Pb3HgS4 [P-43m, cubic] / r²SCAN (remark: doubtful: the cell is unstable against strain in DFT) / second-order elastic constant C11 44.57 GPa / second-order elastic constant C12 40.96 GPa / second-order elastic constant C44 -18.06 GPa
CuS [F-43m] / HSE06 (remark: doubtful: it includes the strain energy of another functional's geometry) / relative energy E_rel (reference: C2/m structure) 28.79 meV per atom
Mn2CoPd9 [I4/mmm, tetragonal], I4/mmm order with 56% unlike pairs / r²SCAN (remark: doubtful: it includes the strain energy of another functional's geometry) / relative energy vs. P4/mmm ordering -3.210 meV per atom
Nb2Rh [Fmmm, orthorhombic] / PET-OMat-S (machine-learned potential) / atomic volume 16.8 Å³/atom
SnCd2S2Se [I4mm, tetragonal], -0.75% biaxial strain in the (110) plane / r²SCAN / mean density of states in a window of roughly ±0.2 eV centred on EF 0.113 states/eV per atom / elastic strain energy 1.321 meV per atom / mean in-plane normal stress in the tension-positive convention -1.081 GPa
Pt3Ni [P4/mmm, tetragonal], -0.8% uniaxial strain along [001] / r²SCAN / mean density of states in a window of roughly ±0.2 eV centred on EF 0.807 states/eV per atom / average band velocity magnitude at EF 4.891 10⁵ m/s / spin polarization around the Fermi energy -25.47 % / largest single-site spin moment (m_max) 1.055 μB / elastic strain energy 0.528 meV per atom / axial stress under uniaxial loading (tensile positive) -1.460 GPa
RbBeAs [P63/mmc, hexagonal] / PBEsol (remark: doubtful) / relative permittivity εr (electronic contribution, averaged over directions) 7.314 / mean long-wavelength refractive index 2.704
Au2Ag2Ga [Cmcm] / SG4 / calculated energy band gap 0.00 eV
TaAgCu [P4/nmm, tetragonal] / r²SCAN / atomic volume 15.7 Å³/atom
potassium tantalate (KTaO3) [Pm-3m, cubic], +2.25% shear strain between [110] and [001] / HSE06+BSE / BSE refractive index at 589 nm 2.377 [observed: unstrained KTaO3 (Pm-3m): refractive index 2.152 (single crystal, refractive index at 1539 nm)]
La4ScSbSe2 [P2/m, monoclinic] / PBEsol / lowest optical-branch frequency at the BZ center (negative for an imaginary mode) -107.3 cm^-1
Cd2SeTe [P3m1, trigonal] / SG4 / calculated energy band gap 0.22 eV
Ti3Co4Ag [P3m1, trigonal] / PET-OMat-S (machine-learned potential) / atomic volume 14.0 Å³/atom
Hf4Ti2SiGe3 [Amm2, orthorhombic], +2.4% uniaxial strain along [100], other dimensions held / BLYP / mean density of states in a window of roughly ±0.2 eV centred on EF 0.973 states/eV per atom
CaCdOS [P63mc], on the lattice of CaZnOS / LDA / calculated energy band gap 1.89 eV
zinc aluminum telluride (ZnAl2Te4) [P-42m, tetragonal] / PET-OMAD-S (machine-learned potential) / formation enthalpy -0.40 eV per atom